Simulation summary

At the r²SCAN+D3(BJ) level, Hf3Zr2S5Te5 (P3m1, trigonal) (remark: doubtful) shows a density of states within about 0.4 eV of the Fermi energy of 0.166 states/eV per atom.
According to GGA-PBEsol, ordered In0.25Sc0.75N (Pmm2, orthorhombic) has a density of 4.682 g/cm^3, an average nearest-neighbor distance ⟨d_NN⟩ of 2.131 Å, an a-axis lattice constant of 3.712 Å, a b lattice parameter of 4.529 Å, a unit cell dimension c of 6.450 Å and an average distance from the Sc site to its 4 nearest neighbors of 2.165 Å.
According to PBE+D3(BJ), MgSn5O6 (P4mm) (+2.4% biaxial strain in the (001) plane, other dimensions held) has a theoretical direct band gap of 1.566 eV.
At the r²SCAN level, MoPt2-type VPt2 (Immm, orthorhombic) shows an a-axis lattice constant of 2.725 Å, a b lattice parameter of 3.794 Å, a unit cell dimension c of 8.382 Å, a density of 16.91 g/cm^3, an average nearest-neighbor distance ⟨d_NN⟩ of 2.690 Å and a shortest V–X distance (X in the first shell) of 2.695 Å. Experiment gives it a = 2.73, b = 3.8, c = 8.323 Å (diffraction, on the paper's own axes).
According to PBE+U, Na2Li4Cr2O7 (C2, monoclinic) has an a-axis lattice constant of 10.33 Å, a b lattice parameter of 5.931 Å, a unit cell dimension c of 5.203 Å and an angle β between the conventional lattice vectors a and c of 111.6 degrees.
According to PBE+D3(BJ), Si5C3 (R3m, rhombohedral) (pressurized to 1 GPa) has a ΔV/V_0 of -0.760 %.
At the revPBE level, B2 AuCd (Pm-3m) (+1.6% biaxial strain in the (001) plane) (remark: without LO-TO splitting) shows an ω_max(Γ) of 121 cm⁻¹.
At the PBE+D3(BJ) level, AlB3N4 (Pmm2, orthorhombic) shows a mean atomic volume of 9.9 Å^3/atom.